According to WC, NaVO2 [C2/m] has a density of states within about 0.4 eV of the Fermi energy of 0.541 states/eV per atom and a maximum atom-resolved spin moment of 1.230 Bohr magnetons. Measurements on it find an ordered moment of 0.98 μB (powder, for V).
At the DFT (PBEsol) level, wurtzite GaN [P63mc] (+2.4% uniaxial strain along [1-100], other dimensions held) (remark: without LO-TO splitting) shows a highest optical phonon frequency at Γ of 661 cm^-1. Measurements on unstrained GaN (P63mc) find a highest zone-centre phonon of 692 cm⁻¹ (300 K, inelastic x-ray scattering).